Simulation summary

## Li2NiSi (#216)
r2SCAN with the coupling to phonons results
Sommerfeld coefficient γ in r2SCAN: 5.05 mJ/(mol K²)

## B3 BeSe, carriers: holes
a thermal average over PBEsol's bands (fitted to HSE06's, with spin-orbit coupling) results
holes' conductivity mass on HSE06's bands: 0.567 mₑ

## Y8ZnHf7N16 (R-3m)
r2SCAN results
bulk modulus: 215 GPa

## Mn2Mo3O8 (#186)
r2SCANh results
largest atomic moment: 4.16 μB
magnetisation: 0.00 T
lead of parallel spins over the best other order: -17 meV per magnetic atom
measured: ordered moment = 4.2 μB (for Mn, 2 K, neutron powder diffraction)

## Mg2Hg (#139)
r2SCAN results
ratio of the second-greatest to the greatest of the three principal plasma energies: 1
share of sunlight that a flat surface absorbs: 20 %
transmittance of daylight through a film 10 nm thick: 13 %
plasmonic quality −ε1/ε2 at 633 nm: 1.12
reflectance at 633 nm: 82 %
contrast of the reflectance between polarisations at 633 nm: 2 points

## LiGdTi2O6 (#36)
r2SCAN results
remark: without LO-TO splitting
top optical phonon: 831 cm-1

## RbAuZn (#164)
LDA results
net moment: 0.0 μB/atom

## PmCu2BS4 (I-42m)
r2SCAN results
shear modulus: 36 GPa
Young's modulus: 96 GPa

## TaCoZn2 (#225)
r2SCAN results
energy of formation: 0.2 eV/atom

## ordered Ba0.5Ca0.5ZnO2 (#8)
r2SCAN results
volume: 14 Å³/atom

## NaY4BiTe4 (#166)
r2SCAN results
energy of formation: -1.5 eV/atom

## Ag2ZnSiO4 (I-4)
HSE06 results
least vertical distance from the electrons' band to the next, near its edge, in HSE06: 4.91 eV

## PbSn2As2 (R-3m)
r2SCAN results
root-mean-square Fermi velocity: 8.81 10⁵ m/s
plasma frequency along a: 4.04 eV
plasma frequency along b: 4.04 eV
plasma frequency along c: 5.02 eV

## Mo2GeAs (#187), (10-13) facet
r2SCAN results
surface energy: 1.9 J/m2

## Fe2CoNi (#10), (1 0 0) facet
r2SCAN results
surface energy: 2.4 J/m2

## Ba2Sr3Rh2Pd2Ge4H5F (#44)
PBEsol results
energy of formation: -0.9 eV/atom